DFT results

* Sr3CaRu2O9 (P2_1/c): DFT-PBEsol (remark: not the ground state; doubtful: the moment doesn't fit the electron count, so bands are partly filled on this k-mesh) near-Fermi-level density of states (DOS, window half-width ≈ 0.4 eV) 0.416 states/eV per atom, near-EF spin polarization 38.69 %, maximum local spin moment 1.383 Bohr magnetons [experiment: ordered moment = 1.77 μB (for Ru, 1.5 K, neutron powder diffraction)]
* Ti2Ir3Sn2 (R3m), (11-20) surface, 11.0 Å film: DFT-PBEsol near-Fermi-level density of states (DOS, window half-width ≈ 0.2 eV) 0.408 states/eV per atom
* Sr4SbTe3 (Pm-3m), Sn_Sb center, 1 out of 4: DFT-HSE06 near-Fermi-level density of states (DOS, window half-width ≈ 0.4 eV) 0.411 states/eV per atom
* Hf6C3N2O (C2/m): SevenNet-0 (machine-learned potential) cell volume per atom 12.2 Å³/atom
* Ag3Al(001) slab (C2/c), 7.0 Å thick layer: DFT (LDA) (remark: doubtful) near-Fermi-level density of states (DOS, window half-width ≈ 0.2 eV) 0.427 states/eV per atom
* Ca2CdAs2 (Cmc2_1), neutral V_As center (8-fold site), vs. pure elements, 30 atoms/cell: DFT-HSE06 (remark: doubtful: it includes the strain energy of another functional's geometry) defect formation energy 3.28 eV
* InAl2Se3 (C2/m): r2SCAN+D3(BJ) cell volume per atom 26.6 Å³/atom
* Ba2HgO2Br2(010) slab (C2/m), 10.6 Å thick layer: DFT-HSE06 calculated band gap 4.31 eV
* LaYAuZn (F-43m), Ag_Au center, 1 out of 8: DFT-r2SCAN cell parameter a 7.370 Å, average distance from the dopant site to its 8 nearest neighbors 3.224 Å, change in cell volume per atom 0.236 %
* Ti4Al3 (P6_3/m): PET-MAD-S 1.6 (machine-learned potential) shear modulus (VRH average) 60.77 GPa, isotropic Young's modulus in the Voigt–Reuss–Hill (VRH) scheme 151.2 GPa, stiffness matrix element C11 177.7 GPa, stiffness matrix element C12 61.74 GPa, stiffness matrix element C13 53.90 GPa, stiffness matrix element C33 191.4 GPa
* Mg3ZnO4 (Imm2), (100) surface, 5.2 Å film: HISS calculated band gap 4.56 eV
* C15 NbCo2 (Fd-3m), Rh substituting for Co, 1 in 16: DFT (LDA) (remark: doubtful: it includes the strain energy of another functional's geometry) substitutional energy 0.11 eV
* Nb4ZnSnC2 (P-6m2): DFT (LDA) near-Fermi-level density of states (DOS, window half-width ≈ 0.4 eV) 0.500 states/eV per atom
* Ag7Au2 (C2/m): DFT-r2SCAN near-Fermi-level density of states (DOS, window half-width ≈ 0.4 eV) 0.252 states/eV per atom
* Ga8As5Sb3 (P-4), neutral Sb-on-As antisite (site 1 of 4), 32-atom cell: B3PW91 calculated widest DOS gap near the Fermi level EF 1.146 eV, calculated energy gap between occupied and unoccupied states 1.146 eV
* Ir2In5 (C2/c): DFT-PBEsol ΔHf -0.16 eV atom⁻¹
* RhRu6 (C2/m): DFT-r2SCAN calculated band gap 0.00 eV
* SrAu2Ag2 (I4/mmm), Li substituting for Ag, 1 in 10: rev-vdW-DF2 near-Fermi-level density of states (DOS, window half-width ≈ 0.4 eV) 0.334 states/eV per atom
* NbCo2Pt (P4/mmm), neutral Nb_Pt center, 32-atom supercell: r2SCAN+rVV10 near-Fermi-level density of states (DOS, window half-width ≈ 0.4 eV) 0.506 states/eV per atom, near-EF spin polarization -15.78 %, net spin magnetisation per cell 10.19 Bohr magnetons, maximum local spin moment 0.946 Bohr magnetons
* Mn3Ga4 (R-3m): DFT-HSE06 net magnetic moment μ 1.57 Bohr magnetons per atom
* CrAlSe3 (P2_1/m), free-standing 2D crystal, layer count 1: r2SCAN+rVV10 hole effective mass mh* harmonically averaged over directions 0.589 m_e, maximum local spin moment 3.045 Bohr magnetons
* Zn12Sb5As3O24 (P1): DFT-PBEsol polycrystalline longitudinal sound velocity 2.966 km/s, transverse wave speed cT in a polycrystalline solid 1.755 km/s, Debye temperature from elastic constants 230.2 K
* Nb3Fe7CoAl (P3m1), neutral Nb vacancy (next to 12 Fe and 4 Nb), 36-atom cell, from the pure elements: DFT-PBEsol (remark: not the ground state) defect formation energy 3.19 eV
* VSn(101) slab (I4/mmm), 12.4 Å thick layer: DFT-PBEsol work function 3.84 eV